DFT results

Q: What does PET-OMAD-S (machine-learned potential) give for IrCo3Si4 (R3)?
A: The average volume per atom is 11.3 Å^3/atom.

In the lab, La2O3 (P-3m1) shows a bulk modulus of 102 GPa (powder, high-pressure X-ray diffraction).
Q: What does PBEsol give for La2O3 (R-3)?
A: The bulk modulus K is 93 GPa.

Task: estimate the SevenNet-0 (machine-learned potential) result for LiSmS2 (R-3m) (+3.38% shear strain between [0001] and [11-20]).
Answer: E(ε) − E(0) 0.884 meV atom⁻¹ and τ 0.405 GPa

Task: estimate the AM05 result for SrCaSb4 (P-1) (-1% biaxial strain in the (001) plane).
Answer: calculated band gap 0.00 eV